- Cu2Sr2O5 [Pbam], uniaxially strained by -3% along [001]: r²SCAN+D3(BJ) volume per atom 12.0 Å³ per atom
- NbScCN [P-6m2]: r2SCAN volume per atom 11.3 Å³ per atom
- BiOF [P3m1]: SevenNet-l3i5+D3(BJ) (machine-learned potential) volume per atom 17.4 Å³ per atom [expt.: BiOF (P4/nmm): volume 14.66 Å³/atom (diffraction)]
- VNbWRu3 [P4mm], -1.6% biaxial strain in the (001) plane: PBEsol volume per atom 14.3 Å³ per atom
- Al2GeO2 [I4/mmm]: PBEsol volume per atom 13.4 Å³ per atom
- CaCdCu4O6 [Pmm2]: MACE-MPA-0 (machine-learned potential) volume per atom 12.7 Å³ per atom
- zircon-type ScVO4 [I41/amd], +1% biaxial strain in the (001) plane: r2SCAN volume per atom 12.0 Å³ per atom [expt.: unstrained ScVO4 (I41/amd): volume 11.72 Å³/atom (diffraction)]
- Ni3CoMgO8 [R-3m], -3% (11-20) biaxial strain: HSE06 volume per atom 9.6 Å³ per atom
- Pd3Rh2 [R-3m], pressurized to 8 GPa: PET-MAD-S 1.6 (machine-learned potential) volume per atom 13.9 Å³ per atom
- C14 TaCo2 [P63/mmc], +3.6% biaxial strain in the (10-10) plane: PET-OMat-S (machine-learned potential) volume per atom 13.2 Å³ per atom [expt.: unstrained TaCo2 (Fd-3m): volume 12.59 Å³/atom (diffraction)]
- AlCu [Pm-3m]: PBEsol volume per atom 12.8 Å³ per atom [expt.: AlCu (C2/m): volume 14.03 Å³/atom (diffraction)]
- bcc Co: r²SCAN-L volume per atom 10.9 Å³ per atom [expt.: Co (Fm-3m): volume 11.13 Å³/atom (291 K, diffraction)]
- Y4P3Bi [Pm-3m]: vdW-DF2 volume per atom 26.7 Å³ per atom
- Cu2GaAlS4 [I-4]: MACE-MPA-0 (machine-learned potential) volume per atom 19.0 Å³ per atom
- Au2PtSc [P4/mmm]: HSE06 volume per atom 17.2 Å³ per atom
- monoclinic NbTe2 [C2/m]: MACE-MPA-0 (machine-learned potential) volume per atom 27.6 Å³ per atom [expt.: volume 26.20 Å³/atom (diffraction)]
- ferroelectric thiourea (CH4N2S): rVV10 volume per atom 10.7 Å³ per atom
- PdZr3Si3 [C2/m], +1.5% (001) biaxial strain: PBEsol volume per atom 17.3 Å³ per atom
- ZnRh4Sc2Ge [R-3m]: PBEsol volume per atom 14.5 Å³ per atom
- ordered Hf0.75Zr0.25O2 [Cmmm]: PBEsol volume per atom 10.7 Å³ per atom
- Mo2Ta3V2C7 [R3m]: r2SCAN volume per atom 10.3 Å³ per atom
- CrMg3O6 [R3]: PBEsol volume per atom 9.9 Å³ per atom
- NiFeCaSi2 [I-4m2], -3% (001) biaxial strain: MACE-MPA-0 (machine-learned potential) volume per atom 14.9 Å³ per atom
- MgRbK3P2 [R3m]: PET-MAD-S 1.6 (machine-learned potential) volume per atom 37.8 Å³ per atom
- 4Hb-TaS2: LDA volume per atom 17.8 Å³ per atom [expt.: TaS2 (Fmm2): volume 35.06 Å³/atom (diffraction)]
- Ba3Zn2Sn4 [C2/m], -1% biaxial strain in the (001) plane: SevenNet-l3i5 (machine-learned potential) volume per atom 33.1 Å³ per atom
- Ni2MoCrTi4 [P4/mmm]: PET-OMat-S (machine-learned potential) volume per atom 14.3 Å³ per atom
- Ta4SrO11 [P6322], pressurized to 4 GPa: HSE06 volume per atom 12.8 Å³ per atom [expt.: Ta4SrO11 (P6322) at ambient pressure: volume 13.05 Å³/atom (295 K, diffraction)]
- Mg3Cr [I4/mmm]: HSE06 volume per atom 21.2 Å³ per atom
- PdPbI6 [R-3m], -0.75% biaxial strain in the (0001) plane: r²SCAN-L volume per atom 42.5 Å³ per atom
- ordered Cd0.25Hg0.75S [R3m]: PBEsol volume per atom 25.3 Å³ per atom
- TiHf2GeO8 [Cmmm]: PBEsol volume per atom 11.1 Å³ per atom